DFT results

compound, space group, case, method, remark, result, experiment
Ca1 Co2 P1 Si1, Fmm2, -, r2SCAN, -, calculated band gap 0.00 eV, -
As1 Ga3 Sb2, P3m1, 2 GPa, HISS+SOC, -, volume 25.6 Å³/atom, -
Bi1 Cd1 Eu1 K2 Sb1, I2_12_12_1, -, PBEsol, -, lowest optical phonon at the zone centre (negative if imaginary) 44.70 cm⁻¹, -
Pt2Ge2TeS, P21, -, optB88-vdW, -, formation energy -0.47 eV/atom, -
Pb4CdS5, I4, -, r2SCAN+rVV10+SOC, -, volume 25.0 Å³/atom, -
Au3 V1, P4/nmm, -, r2SCAN, without LO-TO splitting, highest zone-center phonon 269 cm-1, -
Al2 C3 Ga1 Zr6, C2/m, ε_biax = -2% in the (001) plane, r2SCAN, -, longest distance from Zr to its first shell of neighbours 2.283 Å; strain normal to the (001) plane 1.225 %, -
S1 Se1 Zr1, P3m1, -, PET-OMAD-S+D3(BJ) (machine-learned potential), -, volume 21.5 Å³/atom, -
LiVN2, I-42d, -, LDA, -, mean electronic relative permittivity 9.667; long-wavelength refractive index (mean over directions) 3.109; birefringence (extraordinary less ordinary index) 0.484, -
ordered CsSrSb0.5As0.5, P4mm, -, mTASK, -, electron effective mass 0.81 m_e, -
2H-tin disulfide, P-3m1, +0.75% [0001]/[11-20] shear strain, rVV10, without LO-TO splitting, highest zone-center phonon 313 cm-1, "unstrained SnS2 (P-3m1): highest zone-centre phonon 339 cm⁻¹ (single crystal, room-temperature far-infrared reflectivity)"
Cu1 In2 Li1 Se1 Te3, Cm, -, HSE06, -, volume 30.0 Å³/atom, -
davemaoite (calcium metasilicate), Pm-3m, -, LDA, -, calculated band gap 4.34 eV, -
F3 K1 Li2, Immm, -, PBEsol, -, formation energy -2.87 eV/atom, -
Ag2 Ge1 Hg1 Te4, I-42m, -, PBEsol, -, shear modulus (Hill average) 13.81 GPa; Young's modulus (Hill average) 37.74 GPa; elastic constant C11 59.16 GPa; elastic constant C12 40.77 GPa; elastic constant C13 42.08 GPa; elastic constant C33 56.27 GPa, -
Po3SeS5, P1, -, rVV10, -, bulk modulus 31 GPa, -
Co1 In1 Si1, P2_1/m, -, PBEsol, -, volume 15.2 Å³/atom, -
B1 Ga1 P2, Cm, -, PBEsol+D3, -, hole mass (harmonic mean over directions) 0.336 m_e; energy of mixing from GaP and BP in the P63mc structure 122.0 meV/atom, -
Ga4 Pt2 Sc1 Sr1, Amm2, -, r2SCAN, -, resistivity at 300 K 44.2 μΩ cm, -
Br4 I2 K2 Te1, I4/m, ε_biax = -3% in the (001) plane, PBEsol, -, static dielectric constant 10.1, -
ordered In0.5Ga0.25Al0.25Sb, P-4m2, -, SCAN0, -, calculated smallest direct gap 1.445 eV, -
Fe1 Ni1 Si2 Ti1, I-4m2, -, r2SCAN, -, density of states within about 0.2 eV of the Fermi level 0.577 states/eV per atom, -
Ge1 Pd6 Si2, P-6, -, HSE06, -, density of states within about 0.2 eV of the Fermi level 0.167 states/eV per atom, -
Ge2 La2 O1 Y2, I4/mmm, -, SevenNet-l3i5 (machine-learned potential), -, bulk modulus 85 GPa, -